Simulation summary

WSSe, sheet, +2% biaxial strain in its plane by GGA-PBEsol (remark: without LO-TO splitting) → maximum zone-center phonon frequency (no LO-TO splitting) 411 cm^-1
R8 Si in R-3, +2% biaxial strain in the (0001) plane by r²SCAN (remark: without LO-TO splitting) → maximum zone-center phonon frequency (no LO-TO splitting) 454 cm^-1; vs observed: unstrained Si (diamond cubic, Fd-3m): highest zone-centre phonon 520 cm⁻¹ (single crystal, micro-Raman)
MnAl in Pm-3m by GGA-PBEsol (remark: without LO-TO splitting) → maximum zone-center phonon frequency (no LO-TO splitting) 347 cm^-1
HfSiC2 in P3m1 by GGA-PBE (remark: without LO-TO splitting) → maximum zone-center phonon frequency (no LO-TO splitting) 837 cm^-1
HfNbC2 in P4/mmm, +1.6% biaxial strain in the (100) plane by PET-MAD-S 1.6 (machine-learned potential) (remark: without LO-TO splitting) → maximum zone-center phonon frequency (no LO-TO splitting) 574 cm^-1
CaLuB6C6 in R3m by PET-OMat-S (machine-learned potential) (remark: doubtful: it relaxed to a cell whose proportions differ from the given one's by over 8%; without LO-TO splitting) → maximum zone-center phonon frequency (no LO-TO splitting) 1158 cm^-1
ordered Sc0.5Al0.5N in P4/mmm, -2% uniaxial strain along [100] by RPBE (remark: without LO-TO splitting) → maximum zone-center phonon frequency (no LO-TO splitting) 597 cm^-1
SrSnNCl in R3m by PET-MAD-S 1.6 (machine-learned potential) (remark: without LO-TO splitting) → maximum zone-center phonon frequency (no LO-TO splitting) 465 cm^-1
ordered ZnTe0.25Se0.75 in P-43m by GGA-PBEsol (remark: without LO-TO splitting) → maximum zone-center phonon frequency (no LO-TO splitting) 205 cm^-1
SrZrO3 in Pnma by GGA-PBEsol (remark: without LO-TO splitting) → maximum zone-center phonon frequency (no LO-TO splitting) 777 cm^-1
TaS2, ultrathin sheet, +1.6% biaxial strain in its plane by GGA-PBEsol (remark: without LO-TO splitting) → maximum zone-center phonon frequency (no LO-TO splitting) 388 cm^-1
chalcopyrite-type ZnGeP2, +1% uniaxial strain along [001] by GGA-PBEsol (remark: without LO-TO splitting) → maximum zone-center phonon frequency (no LO-TO splitting) 383 cm^-1; vs observed: unstrained ZnGeP2 (I-42d): highest zone-centre phonon 399 cm⁻¹ (optical phonon spectroscopy)
KTlBr2 in P-3m1 by GGA-PBE (remark: without LO-TO splitting) → maximum zone-center phonon frequency (no LO-TO splitting) 117 cm^-1
K2SnCl6 in Fm-3m, at 1 GPa by CHGNet 0.3.0 (machine-learned potential) (remark: without LO-TO splitting) → maximum zone-center phonon frequency (no LO-TO splitting) 314 cm^-1; vs observed: K2SnCl6 (Fm-3m) at ambient pressure: highest zone-centre phonon 322 cm⁻¹ (powder, Raman spectroscopy)
Fe2PdNi in P3m1 by PET-OMat-S (machine-learned potential) (remark: without LO-TO splitting) → maximum zone-center phonon frequency (no LO-TO splitting) 284 cm^-1
HgTe in P3221, +2.25% biaxial strain in the (0001) plane by r²SCAN (remark: without LO-TO splitting) → maximum zone-center phonon frequency (no LO-TO splitting) 180 cm^-1; vs observed: HgTe (zinc blende, F-43m): highest zone-centre phonon 116 cm⁻¹ (film, 1.5 K, resonant Raman scattering)
NaAgClBr in R3m by GGA-PBE (remark: without LO-TO splitting) → maximum zone-center phonon frequency (no LO-TO splitting) 156 cm^-1
Pb3Sc2O5F2 in I4/mmm by GGA-PBEsol (remark: without LO-TO splitting) → maximum zone-center phonon frequency (no LO-TO splitting) 675 cm^-1
3R-WS2 by rVV10 (remark: without LO-TO splitting) → maximum zone-center phonon frequency (no LO-TO splitting) 412 cm^-1; vs observed: WS2 (P63/mmc): highest zone-centre phonon 438.3 cm⁻¹ (powder, 300 K, infrared reflectance)
L12 TiCo3 by GGA-PBE (remark: without LO-TO splitting) → maximum zone-center phonon frequency (no LO-TO splitting) 283 cm^-1
CrSi2 in Fm-3m by GGA-PBEsol (remark: without LO-TO splitting) → maximum zone-center phonon frequency (no LO-TO splitting) 326 cm^-1; vs observed: CrSi2 (P6222): highest zone-centre phonon 456 cm⁻¹ (the highest Raman-active mode, at 295 K, by Raman spectroscopy, on a single crystal)
rock salt InN by LDA (remark: without LO-TO splitting) → maximum zone-center phonon frequency (no LO-TO splitting) 286 cm^-1; vs observed: InN (F-43m): highest zone-centre phonon 457 cm⁻¹ (film, Raman scattering)
B2 PdCu in Pm-3m by GGA-PBEsol (remark: without LO-TO splitting) → maximum zone-center phonon frequency (no LO-TO splitting) 223 cm^-1
GaAlN2 in P3m1 by PET-OMAD-S (machine-learned potential) (remark: without LO-TO splitting) → maximum zone-center phonon frequency (no LO-TO splitting) 692 cm^-1
CuS in P42/mmc, at 5 GPa by PET-MAD-S 1.6 (machine-learned potential) (remark: without LO-TO splitting) → maximum zone-center phonon frequency (no LO-TO splitting) 390 cm^-1; vs observed: CuS (hexagonal covellite, P63/mmc): highest zone-centre phonon 474.6 cm⁻¹ (powder, nanostructure, Raman spectroscopy)
AuB3O6 in C2 by MACE-MPA-0 (machine-learned potential) (remark: without LO-TO splitting) → maximum zone-center phonon frequency (no LO-TO splitting) 1356 cm^-1
TiO2-II in Pbcn, -0.5% uniaxial strain along [001] by SevenNet-l3i5+D3(BJ) (machine-learned potential) (remark: without LO-TO splitting) → maximum zone-center phonon frequency (no LO-TO splitting) 791 cm^-1; vs observed: unstrained TiO2 (rutile, P42/mnm): highest zone-centre phonon 826 cm⁻¹ (Raman-active B2g mode)
zinc-blende GaN in F-43m by GGA-PBEsol (remark: without LO-TO splitting) → maximum zone-center phonon frequency (no LO-TO splitting) 577 cm^-1; vs observed: highest zone-centre phonon 552 cm⁻¹
layered alpha-LiAlO2, +1% uniaxial strain along [0001], other dimensions held by GGA-PBEsol (remark: without LO-TO splitting) → maximum zone-center phonon frequency (no LO-TO splitting) 712 cm^-1
Pb3HfZr2Se9 in P3m1 by MACE-MPA-0 (machine-learned potential) (remark: without LO-TO splitting) → maximum zone-center phonon frequency (no LO-TO splitting) 228 cm^-1
GeSc4Te7 in P-3m1 by optB88-vdW (remark: without LO-TO splitting) → maximum zone-center phonon frequency (no LO-TO splitting) 242 cm^-1
cubic double perovskite Ba2YBiO6 by GGA-PBEsol (remark: without LO-TO splitting) → maximum zone-center phonon frequency (no LO-TO splitting) 713 cm^-1